Simulation summary

Task: estimate the DFT-r2SCAN result for tetragonal NbVFe (space group P4/mmm) (superlattice with a 1 + 1 repeat) (remark: doubtful).
Answer: net magnetic moment μ 0.12 Bohr magnetons per atom

Task: estimate the DFT-PBEsol result for Pb2Mg2Sn2Te3Se3 (space group Pc) (2 + 2 superlattice) (remark: doubtful: the gap is so narrow that the bands may be inverted).
Answer: hole effective mass (harmonic mean over directions) 0.210 m_e

Q: What does PET-OMAD-S+D3(BJ) (machine-learned potential) give for HgGeSe (space group Pmmn)?
A: The average volume per atom is 22.6 A^3/atom.

Q: What does r²SCAN+D3(BJ)-ATM give for rhombohedral AuIn$_4$Sb (space group R-3m)?
A: The computed VBM–CBM gap is 0.00 eV.

In experiments on AuSn (P63/mmc), the formation enthalpy is -30.5 kJ/mol, or -0.158 eV/atom (hexagonal, 298 K).
Q: What does PET-OMAD-S (machine-learned potential) give for yuanjiangite (AuSn)?
A: The heat of formation is -0.20 eV per atom.

Q: What does PET-OMAD-S (machine-learned potential) give for rhombohedral Ti$_2$Pd$_3$Pt$_3$ (space group R-3m) (superlattice with a 2 + 2 repeat)?
A: The average volume per atom is 14.6 A^3/atom.

Experiment gives HfPd (Cmcm) a formation enthalpy of -134.8 kJ/mol (high-temperature mixing calorimetry at 1400 K).
Task: estimate the DFT-PBEsol result for tetragonal HfPd (space group P4/nmm).
Answer: heat of formation -0.63 eV per atom

Task: estimate the PBEsol+DMFT result for trigonal Ca$_2$VO$_3$ (space group P-3m1) (remark: not the ground state).
Answer: maximum PM-phase persistent d-shell moment 2.918 μB and max. instantaneous d moment 2.993 μB

Q: What does WC give for rhombohedral In$_2$Al$_2$N$_3$P (space group R3m)?
A: The N(E) within ~0.4 eV of E$_F$ is 0.166 states/eV per atom.

Task: estimate the PBEsol+DMFT result for tetragonal ZrNi$_2$Si$_2$ (space group I4/mmm).
Answer: maximum PM-phase persistent d-shell moment 0.061 μB, max. instantaneous d moment 0.966 μB and quasiparticle mass enhancement 1.144

Task: estimate the PET-OMat-S (machine-learned potential) result for tetragonal YCoFeSi$_2$ (space group I-4m2).
Answer: average volume per atom 14.8 A^3/atom

Task: estimate the DFT (LDA) result for tetragonal Ti$_4$Ir (space group I4/m) (remark: doubtful: it includes the strain energy of another functional's geometry).
Answer: heat of formation -0.45 eV per atom

Q: What does MACE-MPA-0 (machine-learned potential) give for monoclinic In$_2$Cu$_5$Ir$_5$ (space group P2/c) (superlattice with a 2 + 2 repeat)?
A: The heat of formation is 0.23 eV per atom.

Task: estimate the SevenNet-0 (machine-learned potential) result for wolframite-type MgMoO$_4$.
Answer: isotropic shear modulus μ (Hill approximation) 39.80 GPa, modulus of elasticity (Hill average) 107.5 GPa, Hill-averaged Poisson ratio 0.350, aggregate compressional wave velocity V$_P$ 6.206 km/s, shear sound speed (polycrystalline) 2.980 km/s and elastic Debye temperature θ$_D$ 443.5 K

In experiments on YOs2 (P63/mmc), the band gap is 0 eV (a metal, no gap).
Q: What does v2-sregTM give for cubic YOs$_2$ (space group Fd-3m)?
A: The computed VBM–CBM gap is 0.00 eV.

Q: What does DFT-r2SCAN give for rhombohedral CsCN (space group R3m)?
A: The average volume per atom is 25.4 A^3/atom.

Q: What does DFT (LDA) give for rhombohedral Hf$_2$Zr$_2$CuZnGa$_2$ (space group R-3m) (superlattice with a 2 + 2 repeat)?
A: The N(E) within ~0.4 eV of E$_F$ is 0.692 states/eV per atom.

Q: What does DFT (LDA) give for tetragonal FeCo$_4$ZnGa$_2$ (space group P4/mmm)?
A: The average volume per atom is 10.8 A^3/atom.

Measurements on Ti2Cu3 (I4/mmm) find a formation enthalpy of -46.8 kJ/mol, or -0.09701 eV/atom (calorimetry).
Task: estimate the DFT-r2SCAN result for tetragonal Ti$_2$Cu$_3$ (space group I4/mmm) (remark: doubtful: it includes the strain energy of another functional's geometry).
Answer: heat of formation -0.09 eV per atom

Task: estimate the SOGGA result for tetragonal Cr$_4$Mn$_6$AlIn (space group P4/mmm) (superlattice with a 1 + 1 repeat).
Answer: average volume per atom 11.5 A^3/atom

Q: What does vdW-DF2 give for a 2D form of ordered Sn$_{0.5}$Ge$_{0.5}$Te (2L, θ = 180°, Sn atop Ge)?
A: The N(E) within ~0.2 eV of E$_F$ is 0.217 states/eV per atom.

Task: estimate the PET-MAD-S 1.6 (machine-learned potential) result for orthorhombic NbSiC$_2$ (space group Pmc2$_1$).
Answer: isotropic shear modulus μ (Hill approximation) 94.24 GPa, modulus of elasticity (Hill average) 245.1 GPa, highest Γ-point phonon frequency of the simulation cell 879.6 cm⁻¹, Hill-averaged Poisson ratio 0.301, aggregate compressional wave velocity V$_P$ 8.047 km/s and shear sound speed (polycrystalline) 4.297 km/s

Q: What does DFT-HSE06 give for monoclinic Ca$_2$MoWO$_8$ (space group P2/c) (superlattice with a 2 + 2 repeat)?
A: The computed VBM–CBM gap is 5.17 eV.

Task: estimate the MACE-MPA-0 (machine-learned potential) result for Ce2CuAgO2S2 (space group P-4m2) (1 + 1 superlattice).
Answer: highest Γ-point phonon frequency of the simulation cell 377.8 cm⁻¹

Task: estimate the TPSS result for CsScCdS3 (space group Cmcm).
Answer: 50th-percentile optical transition energy 5.397 eV

Q: What does DFT-r2SCAN give for monoclinic PtAuIn$_3$ (space group P2/m) (superlattice with a 1 + 1 repeat)?
A: The heat of formation is -0.39 eV per atom.

Q: What does r²SCAN-L give for ReGaSi (space group P4/nmm)?
A: The m$_e$* is 0.57 m_e.

Task: estimate the DFT-PBEsol result for tetragonal KNaPo (space group P4/nmm).
Answer: energy at which optical absorption first reaches 10 per micrometre 2.515 eV, optical reflectivity at a wavelength of 589 nm 21.75 %, refractive index at 589 nm 2.709, imaginary part of the refractive index at 589 nm 0.302, refractive index at 193 nm 0.862 and imaginary part of the refractive index at 193 nm 1.561

Q: What does DFT-HSE06 give for hexagonal ZrCuGa (space group P6$_3$/mmc)?
A: The average volume per atom is 16.7 A^3/atom.

Task: estimate the SOGGA result for tetragonal TaNbRu$_2$Co$_2$Al$_2$ (space group P-4m2) (superlattice with a 2 + 2 repeat).
Answer: N(E) within ~0.4 eV of E$_F$ 0.602 states/eV per atom, electron spin polarization in an energy window around E$_F$ 42.12 % and largest local spin magnetic moment μ$_{spin}$ 0.877 μB

Q: What does PBEsol+SOC give for Gd2MoO2 (space group I4/mmm)?
A: The N(E) within ~0.4 eV of E$_F$ is 0.721 states/eV per atom, the largest local spin magnetic moment μ$_{spin}$ is 6.761 μB and the largest magnitude of the atomic orbital moment μ$_L$ is 0.031 μB.

Q: What does HISS give for trigonal ordered Ta$_{0.5}$Nb$_{0.5}$S$_2$ (space group P-3m1) (superlattice with a 4 + 4 repeat)?
A: The computed VBM–CBM gap is 0.00 eV.